DFT results

hexagonal Hg₃AsSe₄Br (space group P6₃mc, hexagonal)
functional: HSE06
calculated band gap: 1.91 eV
observed: optical gap = 2.1 eV (taken as an indirect gap, at an unstated temperature, from a Tauc plot of absorption, on a single crystal)

CdReF6 (space group R-3)
functional: r2SCAN
largest atomic moment: 1.49 μB
magnetisation: 0.00 T
lead of parallel spins over the best other order: -1 meV per magnetic atom